DFT results

We ran PBEsol on α-WO3 in P4/ncc (remark: doubtful) and found that its calculated E_gap is 1.0 eV. In experiments on WO3 (P21/c), the band gap is 2.72 eV.
When Cu2InGaO4 in C2/m (at 7.5 GPa) is calculated with LDA, the calculated E_gap is 0.6 eV.
We ran SCAN on rhombohedral SrAg4SbBi in R3m and found that its calculated E_gap is 0.0 eV.
When Zn2SeTe in P3m1 is calculated with HSE06, the calculated E_gap is 1.3 eV. When ZnSe0.5Te0.5 (alloy, F-43m) is measured, the band gap is 2.12 eV.
We ran r2SCAN on orthorhombic NbRhCoAg in Pmmm ((001) plane strained biaxially by +2%) and found that its calculated E_gap is 0.0 eV.
We ran PBE on Nb3Co2Ni2Si5 in Pmm2 and found that its calculated E_gap is 0.0 eV.
We ran HSE06@PBE on cubic RbGeI3 and found that its calculated E_gap is 1.1 eV.
When tetragonal Ruddlesden-Popper Sr3Hf2O7 is calculated with PBE, the calculated E_gap is 3.7 eV.
We ran LDA on orthorhombic Cr2SiO4 in Fddd and found that its calculated E_gap is 1.4 eV.
We ran PBE on monoclinic InCu7O4 in C2/m (+3.6% (001) biaxial strain, out-of-plane dimension fixed) and found that its calculated E_gap is 0.8 eV.
When trigonal Zn2PI in P3m1 is calculated with PBEsol+D3, the calculated E_gap is 0.7 eV.
When cubic AlP in F-43m (in the AlAs lattice) is calculated with TPSS, the calculated E_gap is 1.9 eV. As measured, unstrained AlP (cubic, F-43m) has a band gap of 2.42 eV.
We ran PBE0 on wurtzite AlN in P6_3mc and found that its calculated E_gap is 6.3 eV. Experiment gives AlN (P63mc) a band gap of 6.2 eV (2H, direct).
When monoclinic WMo2S6 in Cm is calculated with HSE06@PBE, the calculated E_gap is 1.3 eV.
When cubic perovskite CsPbF3 is calculated with vdW-DF-cx, the calculated E_gap is 2.9 eV.
We ran PBEsol on rhombohedral La2ScAlO6 in R-3 (+1% [1-100] uniaxial strain, lateral dimensions fixed) and found that its calculated E_gap is 4.1 eV.
When tetragonal ordered Ba0.5Sr0.5O10 in P422 (uniaxial strain ∥ [110]: +1%) is calculated with LDA, the calculated E_gap is 0.0 eV.
We ran HSE06 on 1T-SnSe2 and found that its calculated E_gap is 1.0 eV. Experiment gives it a band gap of 1.0 eV (1T layered hexagonal (trigonal), optical absorption).
When zinc-blende BeSe in F-43m (-3.6% uniaxial strain along [111]) is calculated with PBEsol, the calculated E_gap is 2.1 eV. As measured, unstrained BeSe (F-43m) has a band gap of 4.2 eV.
We ran PBE0@PBE on triclinic ordered Sn0.125Ge0.125Si0.75 in P1 (ordering with P1 symmetry, 56% of pairs unlike) and found that its calculated E_gap is 1.5 eV.
When Tl2Ga2SeTe3 in Fmm2 is calculated with PBE (remark: doubtful: the k-points may have missed a band edge, or a crossing of bands), the calculated E_gap is 0.5 eV.
When NaAg3I4 in P-43m (+0.75% biaxial strain in the (001) plane) is calculated with HSE06@PBE, the calculated E_gap is 2.9 eV.
We ran HSE06 on rhombohedral ordered Ge0.125Si0.875 in R3m ((0001) plane strained biaxially by +1.6%) and found that its calculated E_gap is 1.0 eV.
When tetragonal K2CoNiF6 in P4/mmm ((001) plane strained biaxially by +1%) is calculated with PBEsol, the calculated E_gap is 0.0 eV.
When orthorhombic NbTiGe2 in Cmmm is calculated with PBEsol, the calculated E_gap is 0.0 eV.
When hexagonal CrVS4 in P-6m2 ((0001) plane strained biaxially by -0.75%) is calculated with LDA, the calculated E_gap is 0.0 eV.
We ran GW (G0W0 from PBE) on cubic ordered Sn0.25Si0.75C in P-43m (uniaxial strain ∥ [111]: -0.8%) and found that its calculated E_gap is 2.4 eV.
We ran HSE06@PBE on rhombohedral LiNO3 in R3m and found that its calculated E_gap is 4.6 eV.
When ZnPbO2 in P4mm (+0.8% uniaxial strain along [110]) is calculated with vdW-DF-cx (remark: doubtful: it relaxed to a cell whose proportions differ from the given one's by over 8%), the calculated E_gap is 1.4 eV.
When TaVN2 in P-6 (+2% biaxial strain in the (0001) plane, other dimensions held) is calculated with vdW-DF-cx, the calculated E_gap is 0.0 eV.
When tetragonal AlVSe4 in I-4 ((001) plane strained biaxially by +1.2%) is calculated with PBEsol, the calculated E_gap is 0.2 eV.
We ran HSE06@PBE on Cd3SeTe2 in P3m1 and found that its calculated E_gap is 0.9 eV.